Within SevenNet-0 (machine-learned potential), CdZnSn2O6 [R3] (+1% biaxial strain in the (0001) plane) is found to have an energy relative to the unstrained cell of 2.187 meV/atom and a mean in-plane stress, positive in tension of 2.739 GPa.
Within PET-OMat-S (machine-learned potential), GeS2 [I-42d] (+2% uniaxial strain along [110]) is found to have a volume of 25.8 Å³ per atom. As measured, unstrained GeS2 (I-42d) has a volume of 22.88 Å³/atom (diffraction).
Within PET-OMat-S (machine-learned potential), silver antimonide (Ag3Sb) [Pm-3m, no. 221] is found to have a volume of 19.7 Å³ per atom. Experiment gives Ag3Sb (Pmm2) a volume of 18.69 Å³/atom (diffraction).
Within vdW-DF-cx, cubic diamond (carbon) (-3% uniaxial strain along [001], other dimensions held) is found to have an energy relative to the unstrained cell of 17.07 meV/atom and a uniaxial stress, positive in tension of -32.32 GPa.
fcc copper (at 3 GPa) was studied in MACE-MPA-0 (machine-learned potential), where its volume equals 11.8 Å³ per atom. In experiments on Cu (Fm-3m) at ambient pressure, the volume is 11.58 Å³/atom (diffraction).
Co3Ge2 [P-6m2] (-1.5% uniaxial strain along [0001]) was studied in DFT-PBEsol, where its calculated band gap equals 0.00 eV.
manganese boride (Mn3B) [Cmcm, no. 63] was studied in LDA (VWN) (remark: doubtful), where its density of states within about 0.2 eV of the Fermi level equals 1.132 states/eV per atom.
Within PET-OMAD-S (machine-learned potential), LaGa2 intermetallic [P6/mmm, no. 191] is found to have a volume of 23.0 Å³ per atom. Experiment gives it a volume of 23.79 Å³/atom (diffraction).
Within DFT-PBE, InB3As4 [R3m, no. 160] (at 3 GPa) is found to have a density of states within about 0.2 eV of the Fermi level of 0.242 states/eV per atom.
Within PET-OMat-S (machine-learned potential), cesium hexabromostannate [Fm-3m, no. 225] (on the lattice of Cs2SnI6) (remark: without LO-TO splitting) is found to have a top optical phonon of 191 cm⁻¹.
Within DFT-PBE, thallium arsenic selenide [R3m, no. 160] is found to have a hole mass (harmonic mean over directions) of 0.404 m_e.
Si2GeO6 [C2, no. 5] was studied in DFT-PBE, where its volume equals 13.7 Å³ per atom.